Within HSE06+D3(BJ), MoWSn2S8 (P3m1) (uniaxially strained by -1.5% along [1-100], zero transverse strain) (remark: doubtful: the step to a band edge, which was taken from another method's bands, may not hold here) is found to have a calculated band gap of 0.28 eV.
Within r²SCAN, GaAl3BAs5 (R3m) (R3m order with 21% unlike pairs) is found to have a me* of 0.11 mₑ.
Within r²SCAN, MoVN2 (P-6m2) is found to have a bulk modulus B of 361 GPa.
Within r²SCAN, NiAs-type BaO (P63/mmc) (-2% equibiaxial strain in (10-10)) is found to have a V/N of 20.1 Å3/atom.
Mg2HfGeO6 (R3) (+2.4% uniaxial strain along [0001]) was studied in MN12-L, where its calculated direct band gap equals 4.972 eV.
Within PBEsol+DMFT, CrSO4 (C2/c) is found to have a largest screened d-shell local moment in the paramagnetic phase of 3.923 μB and a maximum equal-time d-shell moment of 3.967 μB.
AlAgMgTe3 (Cm) was studied in PBEsol+D3 (remark: doubtful: it includes the strain energy of another functional's geometry), where its enthalpy of formation equals -0.41 eV per atom.
Within vdW-DF-cx, InCuCo3Sb (P3m1) is found to have a V/N of 13.8 Å3/atom.
Within OFR2, Pt4Pd (C2/m) (under 12 GPa) is found to have a V/N of 14.4 Å3/atom.
Within r²SCAN, Ni2Y2CGe2 (C2/m) (under 16 GPa) is found to have a V/N of 14.6 Å3/atom.
Sr2MgPd4Sb3 (P-4m2) (+3.6% biaxial strain in the (100) plane, other dimensions held) was studied in r²SCAN (remark: doubtful), where its strain energy per atom equals 31.79 meV per atom.
Within HSE06, BaLi2GeO4 (I-42m) is found to have a calculated direct band gap of 5.751 eV.
C6H18Cr2N12 (R-3) (under 4 GPa) was studied in r²SCAN+rVV10, where its maximum atom-resolved spin moment equals 2.664 μB.
GaBi5 (C2/c) (at 6 GPa) was studied in PBEsol, where its average DOS within approximately ±0.4 eV of the Fermi level equals 0.523 states/eV per atom.
Within PBEsol, Pb2NaLiCl6 (R3) is found to have a strong optical absorption onset E_onset at 10 μm⁻¹ of 3.978 eV, a spectral reflectance at 589 nm of 13.65 %, a 589 nm refractive index of 2.172, an optical constant k at λ = 589 nm of 0.000, a 193 nm refractive index of 1.514 and an optical constant k at λ = 193 nm of 1.198.
Zn2HgBe2Se5 (R3m) was studied in HSE06, where its calculated band gap equals 1.55 eV.
C4H11NO2S (Pmn21) was studied in HSE06+D3, where its V/N equals 8.5 Å3/atom. In the lab, it shows a volume of 8.89 Å³/atom (100 K, diffraction).
Within r²SCAN+rVV10, trigonal Ge2Sb2Te5 (sheared by +3% between the [1-100] and [0001] axes) is found to have an average distance from each atom to its closest neighbor of 2.928 Å, a minimum distance from Sb to its nearest neighbors of 2.993 Å and a longest center-to-vertex distance in the Sb coordination polyhedron of 3.168 Å.
InNbO4 (P2/c) (+1.6% uniaxial strain along [100]) was studied in r²SCAN, where its reciprocal of the direction-averaged inverse hole effective mass equals 1.942 mₑ, its strain energy per atom equals 1.356 meV per atom and its longitudinal stress in uniaxial tension (+) or compression (−) equals 2.417 GPa.
Ge4SSe2Te (P4/mmm) was studied in PBEsol, where its V/N equals 22.1 Å3/atom.
Within mBEEF, SrNa4As2 (R-3m) is found to have a me* of 0.14 mₑ.
Within LDA, Ni5Ag3In4 (P3m1) is found to have an average DOS within approximately ±0.4 eV of the Fermi level of 0.647 states/eV per atom.
MoWNbS6 (P3m1) (uniaxial strain ε = +1.5% along [11-20]) was studied in r²SCAN+D3(BJ), where its average DOS within approximately ±0.2 eV of the Fermi level equals 0.294 states/eV per atom, its strain energy per atom equals 2.498 meV per atom and its longitudinal stress in uniaxial tension (+) or compression (−) equals 2.857 GPa.
CoV2 (I4/mcm) was studied in r²SCAN, where its bulk modulus B equals 222 GPa.